formula, symmetry, system, functional, remark, result, experimental value
ZrNb3C4, R-3m, "O substituting for C (next to 6 Nb), 1 in 16", DFT-PBEsol, -, ΔE_sub -3.0 eV, -
Cd6SeS2Te3, "P31m, No. 157", -, DFT-PBE, -, volume per atom 32 Å³/atom, -
ordered In0.5Ga0.5S0.5Se0.5, "P3m1, No. 156", "As_S (next to 3 In), on 1 of 8 sublattice sites", PBE+D3(BJ), -, a-axis lattice constant 3.846 Å; unit cell dimension c 15.90 Å; mean dopant-site bond length (CN = 3) 2.572 Å; relative variation of the volume per atom -0.102 %, -
SnMoS4, P-6m2, "Hf substituting for Sn, under -2% of biaxial strain in the (0001) plane, 1 in 4", PBE+D3(BJ), -, ΔE_sub -3.8 eV, -
ordered Sn0.5Ge0.5O2, "P21/c, No. 14", "(010) surface, 7.0-Å-thick slab", DFT-PBEsol, doubtful: it includes the strain energy of another functional's geometry, specific surface energy 1.1 J m⁻², -
HfSn2Se6, -, sheet, PET-MAD-S 1.6 (machine-learned potential), -, enthalpy of formation -0.7 eV per atom, -
A15 triniobium germanide, "Pm-3n, No. 223", "C_i[0], 32-atom simulation cell, Nb-rich chemical potentials", DFT-PBEsol, -, defect formation enthalpy ΔH_f 1.2 eV, -
Ti3C2F, "P-4m2, No. 115", "As_C, on 1 of 8 sublattice sites", DFT-PBE, -, N(E) within ~0.4 eV of E_F 0.661 states/eV per atom, -
Sn3SbAs2, Immm, -, DFT-r2SCAN, doubtful: it includes the strain energy of another functional's geometry, "E_mix (ref. SnAs and SnSb, both Fm-3m) 20.86 meV per atom", -
Sb4SeTe5, P2/m, -, PET-OMat-S+D3(BJ) (machine-learned potential), without LO-TO splitting, highest optical phonon frequency at Γ 172 1/cm, -
rutile TiO2, P42/mnm, "(100) surface, 9.2 Å film", DFT (LDA), -, E_vac − E_VBM 7.8 eV, "TiO2 (P42/mnm): ionisation energy = 7.36 eV (single crystal, (001) face, photoelectron spectroscopy)"
GeSb2SeTe3, -, "neutral Te-on-Se antisite in a sheet, 28-atom cell", DFT-PBEsol, -, thickness t measured between outermost atomic centres 10.87 Å; mean outward displacement of first-shell atoms from the defect site 0.087 Å; maximum displacement of a host atom from its unrelaxed position 0.165 Å, -
B27 titanium monosilicide, -, "(100) surface, 6.5-Å-thick slab", DFT-PBE, doubtful: it includes the strain energy of another functional's geometry, specific surface energy 2.3 J m⁻², -
willemite-II trisilicon tetranitride, "I-43d, No. 220", "B_Si, on 1 of 12 sublattice sites", WC, -, total spin magnetic moment of the cell 1 μB; maximum local spin moment 0.040 μB, -
cupric selenide (CuSe), "Pmmn, No. 59", "nanosheet, layer count 3", PBE+D3, -, calculated bandgap energy 0.0 eV, -
ZrCuSiP, "P4/nmm, No. 129", "(100) surface, 3.6-Å-thick slab", DFT-PBEsol, -, specific surface energy 1.8 J m⁻², -
InGa3TeSe3, P3m1, "Al substituting for Ga (next to 1 Ga and 3 Se), 1 in 12", HSE06@PBE, -, calculated maximum gap around the Fermi energy 0.886 eV; calculated ε(lowest unoccupied) − ε(highest occupied) 0.886 eV, -
ordered Na0.5Li0.5TaO2, "P-3m1, No. 164", -0.8% biaxial strain in the (0001) plane, DFT-r2SCAN, -, calculated maximum gap around the Fermi energy 1.954 eV; calculated ε(lowest unoccupied) − ε(highest occupied) 1.954 eV, -
Cd6Te4SSe, "Cm, No. 8", -, PET-OMat-S (machine-learned potential), -, enthalpy of formation -0.5 eV per atom, -
ordered Rb0.5K0.5HInBP2O9, "P1, No. 1", -, SevenNet-l3i5 (machine-learned potential), -, volume per atom 13 Å³/atom, -
ordered Cs0.5Rb0.5GeCl3, "Pm, No. 6", -, DFT-PBEsol, -, D_calc 3.069 g/cc; average nearest-neighbor distance 2.542 Å; a-axis lattice constant 5.830 Å; cell parameter along the b axis 7.013 Å; β angle of the conventional unit cell 106.4 °; average distance between Rb and its 10 nearest neighbours 3.513 Å, -
Cs2NaAlCl6, "Fm-3m, No. 225", "Cu_Na, on 1 of 4 sublattice sites", DFT-HSE06, -, calculated maximum gap around the Fermi energy 4.904 eV; calculated ε(lowest unoccupied) − ε(highest occupied) 4.904 eV, -
MoSeTe, "C2/m, No. 12", "nanosheet, layer count 2", HSE06@PBE, -, calculated direct band gap 1.494 eV, -
WSeTe, P63mc, "sheet, 1 layer", DFT-HSE06, -, calculated bandgap energy 1.9 eV, -
TiCuAl4, "I4/mmm, No. 139", "Pb_Al, on 1 of 16 sublattice sites", DFT-PBEsol, -, ΔE_sub -0.2 eV, -
PbSnS2, "R-3m, No. 166", "(10-10) surface, 7.3-Å-thick slab", MS2, -, E_vac − E_VBM 5.1 eV, -
WTaS4, P-6m2, "neutral S vacancy (next to 3 Ta), 24-atom cell, from the pure elements", MACE-MPA-0 (machine-learned potential), doubtful: it includes the strain energy of another functional's geometry, defect formation enthalpy ΔH_f 2.2 eV, -
FePd3, "Pmmm, No. 47", "(110) surface, 4.5-Å-thick slab", DFT-PBE, -, work function φ 5.0 eV, -
Cs2TiPCl, P-6m2, "(11-20) surface, 4.3 Å film", DFT-HSE06, -, calculated bandgap energy 1.7 eV, -
SnSi3O8, C2, -, rigid-ion Morse (force field), -, Hill-averaged shear modulus G_H 21.66 GPa; Hill Young's modulus E_H 37.68 GPa; Poisson's ratio (Voigt–Reuss–Hill average) -0.130; longitudinal wave velocity of the polycrystalline aggregate 3.539 km/s; aggregate shear-wave velocity V_S 2.643 km/s; Debye temperature from elastic constants 344.7 K, -
ordered Mo0.5W0.5O3, "P4mm, No. 99", -, DFT-PBE, -, enthalpy of formation -2.1 eV per atom, -
ordered PbS0.5Te0.5, "R-3m, No. 166", "(11-20) surface, 8.7-Å-thick slab", DFT-r2SCAN, doubtful: it includes the strain energy of another functional's geometry, specific surface energy 0.3 J m⁻², -